DFT results

lanthanum aluminum rhodium oxide La2AlRhO6 [Pmc2_1, No. 26], (010) surface plane
functional: r²SCAN
surface energy: 1.5 J/m2

orthorhombic Ag2SO4 [Fddd]
functional: r²SCAN
formation energy: -1.0 eV/atom
measured: formation enthalpy = -170.5 kcal/mol (298 K)

MnFe4NSe4 [P2/c, No. 13]
functional: r²SCAN
largest atomic moment: 3.75 μB
magnetisation: 0.00 T

MgGa2GeP4 [I-4, No. 82]
functional: r²SCAN
magnetic moment: 0.0 μB/atom

copper scandium gallium oxide Cu2ScGaO4 [P-3m1, No. 164]
functional: HSE06
theoretical least direct gap: 3.60 eV
density: 5.33 g/cm³

Ce3N4 [I-43d]
functional: r²SCAN
volume: 15 Å³/atom

Rb2CeO3 [C2/m]
functional: r²SCAN
formation energy: -2.6 eV/atom

RbCuGeS3 [C2/c, No. 15]
functional: r²SCAN
magnetic moment: 0.0 μB/atom

KNdS2 [R-3m]
functional: HSE06
remark: 4f levels left out
theoretical band gap: 3.1 eV

YB3O6 [P-1]
functional: r2SCAN+rVV10
bulk modulus: 106 GPa

SrPb2NdGaTi3O12 [P1, No. 1]
functional: PBEsol
energy to lift an f electron into the empty bands, in the Hubbard-I limit: 6.7 eV

Mg2Cd2Te3Se [C2], (11-1) surface
functional: r2SCAN+rVV10
surface energy: 0.4 J/m2

rubidium titanium tantalum oxide RbTiTaO5 [Pnma, No. 62], aluminum substitutional on titanium (Al_Ti)
functional: r2SCAN, against HSE06's band edges
defect's donor level, below the conduction-band bottom: 3.92 eV
defect's deepest level, from the nearer band edge: 2.51 eV

iron cobalt nickel boride Fe3Co14Ni6B6 [R-3m, No. 166], (0001) surface plane
functional: r²SCAN
adsorption energy of whole H2O in r2SCAN: -0.71 eV

HfSi2 [P4/nmm]
functional: r²SCAN
volume: 17 Å³/atom
measured: HfSi2 (Cmcm): volume = 16.23 Å³/atom (diffraction)

copper manganese sulfide CuMnS2 [C2/m, No. 12], (110) surface plane
functional: r²SCAN
work function: 5.1 eV

K2MgBeP2 [Ibam]
functional: HSE06 with spin-orbit coupling
theoretical band gap: 2.4 eV

Pb2TeO6 [P312, No. 149], (0001) surface plane
functional: r²SCAN
remark: may be polar
surface energy: 1.1 J/m2

Ra2Ba2O(O2)3 [Pmma, No. 51]
functional: r2SCAN+rVV10
density: 7.02 g/cm³
energy above competing phases: 15 meV/atom
cohesive energy: 4.73 eV/atom

Ge3Si [P3m1], (11-20) surface
functional: r2SCAN+rVV10
ionization potential: 5.0 eV

BaSb2Te4 [Pnma], (201) surface
functional: r2SCAN+rVV10
remark: may be polar
surface energy: 0.4 J/m2

Cs2C14Te3 [P-1, No. 2]
functional: r2SCAN+rVV10
formation energy: -0.2 eV/atom

Cs12Ag6Bi5AuCl36 [C2/m, No. 12], (13-1) surface plane
functional: r²SCAN
surface energy: 0.2 J/m2

Fe-Pd compound FePd7 [I4/mmm, No. 139]
functional: r²SCAN
density: 11.34 g/cm³
energy above competing phases: 5 meV/atom
cohesive energy: 4.28 eV/atom
states at Fermi level: 0.73 per eV per atom

magnesium aluminum telluride MgAl2Te4 [I-4, No. 82]
functional: r2SCAN+rVV10
volume: 32 Å³/atom

Ce-Cu-Ag compound CeCu4Ag [F-43m, No. 216]
functional: r²SCAN
density: 9.01 g/cm³
energy above competing phases: -20 meV/atom
cohesive energy: 3.89 eV/atom
states at Fermi level: 0.64 per eV per atom

NaSrHO [Amm2]
functional: r²SCAN
magnetic moment: 0.0 μB/atom

La2RuVO6 [P21/c], (100) surface
functional: r²SCAN
surface energy: 1.3 J/m2

Be6BN4 [P3m1], (0001) surface
functional: r²SCAN
surface energy: 2.0 J/m2

yttrium indium bismuth arsenide Y4InBi3As [P4/nmm, No. 129]
functional: r²SCAN
theoretical band gap: 0.0 eV

TiFe3Co8Ge4 [Pm-3m], (110) surface
functional: r²SCAN
adsorption energy of whole NH3 in r2SCAN: -1.20 eV

lead rhenium oxide Pb2Re2O7 [Fd-3m, No. 227]
functional: r²SCAN
volume: 13 Å³/atom